Calculated properties

[rev-vdW-DF2] zinc chloride (ZnCl₂) (R3̄m): theoretical density = 3.552 g cm⁻³, avg. NN distance r_NN = 2.473 Å, unit-cell edge length a = 3.562 Å, length of lattice vector c = 17.39 Å, Zn-site bond length averaged over the 4 nearest neighbours = 2.473 Å; vs expt.: ZnCl2 (α, I-42d): density 3 g/cm³ (calculated from lattice parameters)
[PBEsol] dicobalt silicide (Co₂Si) (I4/mmm): theoretical density = 7.798 g cm⁻³, avg. NN distance r_NN = 2.319 Å, unit-cell edge length a = 2.701 Å, length of lattice vector c = 8.518 Å, Co-site bond length averaged over the 10 nearest neighbours = 2.465 Å; vs expt.: Co2Si (Pnma): density 7.28 g/cm³ (273 K)
[PBEsol] spinel cadmium thioaluminate (Fd3̄m): theoretical density = 3.631 g cm⁻³, avg. NN distance r_NN = 2.433 Å, unit-cell edge length a = 10.25 Å, Cd-site bond length averaged over the 4 nearest neighbours = 2.472 Å; vs expt.: density 3.65 g/cm³ (spinel, phase made at high pressure), a = 10.24 Å (spinel, high-pressure phase made at 4.5 GPa and 400 C)
[PBE] Mo₂Ti₂CN₃ (P3m1): theoretical density = 7.008 g cm⁻³, avg. NN distance r_NN = 2.162 Å, unit-cell edge length a = 2.892 Å, length of lattice vector c = 11.18 Å, Ti-site bond length averaged over the 6 nearest neighbours = 2.168 Å
[PBEsol] Nb3CoNi4Si4 (Pm): theoretical density = 7.474 g cm⁻³, avg. NN distance r_NN = 2.355 Å, unit-cell edge length a = 5.998 Å, b-axis lattice constant = 3.625 Å, length of lattice vector c = 7.002 Å, interaxial angle β in the conventional cell = 91.92 degrees
[PBEsol] ScNbN₂Cl₂ (P6̄m2): theoretical density = 3.921 g cm⁻³, avg. NN distance r_NN = 2.131 Å, unit-cell edge length a = 3.365 Å, length of lattice vector c = 10.23 Å, Cl-site bond length averaged over the 3 nearest neighbours = 2.532 Å
[r2SCAN] cementite (iron carbide): theoretical density = 7.722 g cm⁻³, avg. NN distance r_NN = 2.022 Å, unit-cell edge length a = 5.187 Å, b-axis lattice constant = 6.526 Å, length of lattice vector c = 4.562 Å, Fe-site bond length averaged over the 2 nearest neighbours = 2.031 Å; vs expt.: density 7.69 g/cm³ (X-ray), a = 5.085, b = 6.736, c = 4.514 Å (20 K, diffraction, on the paper's own axes)
[PBEsol] AlBP₂ (R3m): theoretical density = 2.615 g cm⁻³, avg. NN distance r_NN = 2.076 Å, unit-cell edge length a = 3.505 Å, length of lattice vector c = 17.86 Å, P-site bond distance averaged over the first neighbor shell = 2.134 Å
[rev-vdW-DF2] InBN₂ (Amm2): theoretical density = 5.446 g cm⁻³, avg. NN distance r_NN = 1.601 Å, unit-cell edge length a = 2.906 Å, b-axis lattice constant = 5.815 Å, length of lattice vector c = 5.545 Å, In-site bond length averaged over the 3 nearest neighbours = 2.040 Å
[r2SCAN] cubic CsGeCl3 (Pm-3m): theoretical density = 3.546 g cm⁻³, avg. NN distance r_NN = 2.851 Å, unit-cell edge length a = 5.266 Å, Cl-site bond length averaged over the 2 nearest neighbours = 2.633 Å; vs expt.: a = 5.475 Å (cubic, 448 K); CsGeCl3 (hexagonal): density 3.15 g/cm³ (298 K)
[rev-vdW-DF2] ScGe₂GaTe₅ (P3m1): theoretical density = 5.924 g cm⁻³, avg. NN distance r_NN = 2.840 Å, unit-cell edge length a = 4.102 Å, length of lattice vector c = 17.27 Å, Ga-site bond length averaged over the 6 nearest neighbours = 2.974 Å
[r2SCAN] GeY₂O₄ (I4/mmm): theoretical density = 5.649 g cm⁻³, avg. NN distance r_NN = 2.037 Å, unit-cell edge length a = 3.899 Å, length of lattice vector c = 12.16 Å, Ge-site bond length averaged over the 6 nearest neighbours = 2.029 Å
[LDA] WNb2 (P-3m1): theoretical density = 12.46 g cm⁻³, avg. NN distance r_NN = 2.766 Å, unit-cell edge length a = 4.534 Å, length of lattice vector c = 2.766 Å, Nb-site bond length averaged over the 8 nearest neighbours = 2.772 Å
[PBE] rock salt titanium carbide (Fm3̄m): theoretical density = 4.880 g cm⁻³, avg. NN distance r_NN = 2.168 Å, unit-cell edge length a = 4.336 Å, Ti-site bond length averaged over the 6 nearest neighbours = 2.168 Å; vs expt.: density 4.92 g/cm³ (298 K), a = 4.33 Å (fcc)
[PBE] hexagonal CoNiP (P6̄2m): theoretical density = 7.600 g cm⁻³, avg. NN distance r_NN = 2.221 Å, unit-cell edge length a = 5.824 Å, length of lattice vector c = 3.316 Å, Co-site bond length averaged over the 11 nearest neighbours = 2.519 Å
[LDA] In3PAsSb (Imm2): theoretical density = 5.586 g cm⁻³, avg. NN distance r_NN = 2.612 Å, unit-cell edge length a = 4.317 Å, b-axis lattice constant = 4.317 Å, length of lattice vector c = 18.25 Å, In-site bond length averaged over the 4 nearest neighbours = 2.643 Å